orthorhombic Cu1 Pd3 (Cmmm), -0.8% biaxial strain in the (001) plane
functional: PBEsol
distance from Cu to its farthest first-shell neighbor: 2.727 Å
out-of-plane strain normal to (001): 0.808 %

cubic La1 Li1 (Pm-3m)
functional: PBEsol
remark: without LO-TO splitting
highest Γ-point phonon frequency: 311 cm⁻¹

monoclinic In1 N3 Sc2 (C2/m)
functional: r²SCAN+rVV10
remark: doubtful: it includes the strain energy of another functional's geometry
heat of formation: -1.51 eV per atom

trigonal Pt1 S2 Se2 Zr1 (P3m1), +2.25% shear strain between [0001] and [1-100]
functional: PBEsol
remark: doubtful: so small a gap may close between the k-points
theoretical bandgap: 0.02 eV

delta1-MoN, -3% biaxial strain in the (10-10) plane
functional: PBEsol
atomic volume: 9.5 Å³ per atom
experimental value: unstrained MoN (P63mc): volume 10.01 Å³/atom (diffraction)

orthorhombic La1 O4 Ta1 (Cmmm)
functional: WC
heat of formation: -3.19 eV per atom

MgScS2I (I-4m2), -1.5% biaxial strain in the (001) plane
functional: BLYP
atomic volume: 28.0 Å³ per atom

Mo1 Se4 W1, free-standing 2D crystal, +1.5% uniaxial strain along a shortest lattice vector
functional: HSE06
CBM depth below vacuum: 3.58 eV

trigonal Al1 Cu2 Ga1 O4 (P-3m1), -3% biaxial strain in the (0001) plane
functional: WC
average electron effective mass: 0.52 m_0

monoclinic Mg1 O3 Zn2 (Cm), +1.2% biaxial strain in the (100) plane
functional: LDA
average electron effective mass: 0.22 m_0

monoclinic Ge1 N4 Si2 (P2<sub>1</sub>/m), -3% biaxial strain in the (001) plane
functional: GFN1-xTB (tight binding)
strain energy: 20.76 meV atom⁻¹
avg. in-plane stress (+ = tension): -9.643 GPa

rhombohedral In3 O6 Sc1 (R3)
functional: revPBE
average electron effective mass: 0.27 m_0

monoclinic Bi1 Pd1 (P2<sub>1</sub>/c)
functional: PBEsol
atomic volume: 21.1 Å³ per atom
experimental value: Bi1 Pd1 (P63/mmc): volume 22.04 Å³/atom (diffraction)

Bi4 Sb2 Te9, free-standing 2D crystal, -0.5% biaxial strain in its plane
functional: PBEsol
VBM depth below vacuum: 5.13 eV

Ag4GaAl7 (R3m)
functional: PBEsol
theoretical bandgap: 0.00 eV

orthorhombic Ni1 Si2 Ta1 (Pmn2<sub>1</sub>)
functional: r2SCAN
theoretical bandgap: 0.00 eV

tetragonal Pd3 V1 (I4/mmm)
functional: PBE
net magnetization: 0.24 Bohr magnetons per atom

NaCl-type LaSb
functional: LDA
DOS near E<sub>F</sub> (about ±0.2 eV): 0.148 states/eV per atom

cubic perovskite PbHfO<sub>3</sub>
functional: PBEsol
VRH shear modulus G: 92.80 GPa
isotropic Young's modulus in the Voigt–Reuss–Hill (VRH) scheme: 237.8 GPa
second-order elastic constant C<sub>11</sub>: 357.7 GPa
second-order elastic constant C<sub>12</sub>: 93.18 GPa
second-order elastic constant C<sub>44</sub>: 72.97 GPa

hexagonal Hf1 Re3 V1 Zr1 (P6<sub>3</sub>mc), +1.5% biaxial strain in the (0001) plane
functional: PBE
cell parameter a: 5.376 Å
unit-cell edge length c: 8.342 Å
ρ: 13.98 g/cm³
mean nearest-neighbor separation: 2.748 Å
shortest bond length from Zr to its first coordination sphere: 3.018 Å
distance from Zr to its farthest first-shell neighbor: 3.270 Å

cuprite-type Ag<sub>2</sub>O
functional: r²SCAN+D3(BJ)
theoretical bandgap: 0.29 eV
experimental value: band gap 1.4 eV (direct, approximate)

ZnGeN2 (R-3m), +1.5% biaxial strain in the (10-10) plane
functional: PBEsol
out-of-plane strain normal to (10-10): -0.825 %

rhombohedral Co3 Ge4 Ni1 (R3)
functional: PBEsol
atomic volume: 12.1 Å³ per atom

tetragonal Ge1 Hf2 O8 Si1 (I-4)
functional: PBEsol
atomic volume: 9.9 Å³ per atom